r2SCAN+U predicts that Ruddlesden–Popper Sr3V2O7 (space group I4/mmm) has a rigidity modulus of 77.2 GPa, a modulus of elasticity of 196 GPa, a Poisson's ratio of 0.27, a calculated density of 5.24 g/cm3, a bulk modulus of 143 GPa and a universal anisotropy factor AU of 0.29.
r2SCAN gives Cs3Na2ScF9 (space group P-3m1) a transport spin polarization of -100 %.
r2SCAN gives Sc2HfGaC (space group P4/mmm) a volume-normalized absorption cross section of a small nanosphere in water (400–700 nm) of 8.5 μm²/μm³ and a volume-normalized absorption cross section of a small nanosphere in water (700–1350 nm) of 1.8 μm²/μm³.
r2SCAN gives InBr (space group No. 141) a r²SCAN energy gap without spin-orbit interaction of 1.15 eV. Measurements on InBr (Cmcm) find a band gap of 2.13 eV (single crystal, 2 K, wavelength-modulated absorption).
r2SCAN gives Ba2Pt2Sn (space group No. 71) a volume-normalized absorption cross section of a small nanosphere in water (400–700 nm) of 20 μm²/μm³ and a volume-normalized absorption cross section of a small nanosphere in water (700–1350 nm) of 6.3 μm²/μm³.
r2SCAN+rVV10 gives S8O (space group No. 29) an electron effective mass along a of 1.1 m₀, an electron effective mass me* along the b direction of 2.0 m₀ and an electron mass parallel to the c-axis of 3.4 m₀.
r2SCAN gives Zr2AgZn (space group No. 123) a NN Zr–Zn separation of 2.88 Å and a NN Zr–Ag separation of 3.03 Å.
r2SCAN gives Cu3Mo2O9 (space group No. 62) a rigidity modulus of 29.5 GPa, a modulus of elasticity of 75.3 GPa, a Poisson's ratio of 0.28, a calculated density of 4.51 g/cm3, a bulk modulus of 47.5 GPa and a universal anisotropy factor AU of 1.3.